Fe4AlGe3 (iron aluminum germanide) [Im-3m, cubic] by MACE-MPA-0 (machine-learned potential) => mean atomic volume 11.6 Å³/atom
lithium thiogallate (LiGaS2) [I-42d, tetragonal] by MACE-MPA-0 (machine-learned potential) => mean atomic volume 20.6 Å³/atom [measured: LiGaS2 (Pna21): volume = 20.01 Å³/atom (diffraction)]
C2Ge2Mn3Mo [P3m1, trigonal] by GGA-PBEsol => mean atomic volume 11.3 Å³/atom
alpha-molybdenum trioxide by rVV10 => mean atomic volume 12.9 Å³/atom [measured: volume = 12.69 Å³/atom (diffraction)]
HfSc3Co2 intermetallic [Fmm2, orthorhombic] by HSE => mean atomic volume 18.4 Å³/atom
ordered In0.25Al0.75P0.75As0.25 [P3m1, trigonal] by SevenNet-l3i5 (machine-learned potential) => mean atomic volume 22.8 Å³/atom
Nb2AuC (niobium gold carbide) [R-3m, rhombohedral], biaxially strained by +1% in the (10-10) plane by r²SCAN => mean atomic volume 15.2 Å³/atom
Pb2CdI6 (lead cadmium iodide) [P-31m, trigonal], under 6 GPa pressure by r2SCAN+D3(BJ) => mean atomic volume 33.2 Å³/atom
Ca2H3Br [P-3m1] by HSE => mean atomic volume 15.1 Å³/atom
AuSnAs [P3m1] by r2SCAN+rVV10 => mean atomic volume 21.5 Å³/atom
Hf3P4 [R-3m] by HISS => mean atomic volume 17.9 Å³/atom
ScPd2Zn3 [P6/mmm] by vdW-DF-C09 => mean atomic volume 15.7 Å³/atom
PdAu2Zn2 [R-3m], -1% biaxial strain in the (0001) plane by r2SCAN+D3(BJ) => mean atomic volume 15.0 Å³/atom
L12 FePt3 [Pm-3m, cubic], -1.5% uniaxial deformation along [110] by MEAM (force field) (remark: not the ground state) => mean atomic volume 14.1 Å³/atom [measured: unstrained FePt3 (Pm-3m): volume = 14.42 Å³/atom (diffraction)]
ordered Zn0.25Hg0.75Se0.25Te0.75 [R3m, rhombohedral] by GGA-PBEsol => mean atomic volume 31.3 Å³/atom
Cd8S6SeTe [R3m] by r2SCAN50 => mean atomic volume 26.4 Å³/atom
Li2AuGe (lithium gold germanide) [F-43m, cubic] by BEEF-vdW => mean atomic volume 15.5 Å³/atom [measured: volume = 14.68 Å³/atom (diffraction)]
Mo3S4SeTe [Cm, monoclinic] by rVV10 => mean atomic volume 20.4 Å³/atom
WC-type zirconium monotelluride, -1.5% uniaxial deformation along [11-20] by WC => mean atomic volume 23.7 Å³/atom [measured: unstrained ZrTe (P-6m2): volume = 23.68 Å³/atom (diffraction)]
CsNaOsO4 (cesium sodium osmium oxide) [I-4, tetragonal] by HSE => mean atomic volume 24.0 Å³/atom
TaRu7 intermetallic [P-6m2, hexagonal] by HSE => mean atomic volume 13.8 Å³/atom
AlBiO2S [P4mm, tetragonal] by r²SCAN => mean atomic volume 15.3 Å³/atom
HgMnSe2 [R3m] by GGA-PBEsol (remark: not the ground state) => mean atomic volume 26.6 Å³/atom
ordered Ga0.6Al0.4As0.8Sb0.2 [R3m, rhombohedral] by r2SCAN+D3(BJ) => mean atomic volume 23.7 Å³/atom